DFT results

Compound & Space group & System & Method & Remark & Calculated smallest direct gap [eV] & experimental value \\
\hline
orthorhombic InS & - & - & HSEsol & - & 2.225 & smallest direct gap 2.58 eV (orthorhombic, single crystal, 10 K, optical absorption) \\
LiIn$_{4}$F$_{5}$ & I4/m & - & r²SCANh+SOC & - & 1.414 & - \\
CaSnTe$_{2}$ & R-3m & - & r²SCAN & - & 1.367 & - \\
Ca$_{2}$LaBiO$_{6}$ & R-3 & - & HSE & - & 4.366 & - \\
KTaAs$_{2}$ & I-42d & +1.6% biaxial strain parallel to (001), zero out-of-plane strain & DD-r²SCANH & - & 1.141 & - \\
thortveitite-type Sc$_{2}$Ge$_{2}$O$_{7}$ & C2/m & - & MS1 & - & 4.983 & - \\
AgInTe$_{2}$O$_{8}$ & C2/m & biaxially strained by +3% in the (001) plane & r²SCAN+SOC & doubtful: it relaxed to a cell whose proportions differ from the given one's by over 8% & 0.464 & - \\
SnMgTe2 & P3m1 & - & HSE & - & 0.429 & - \\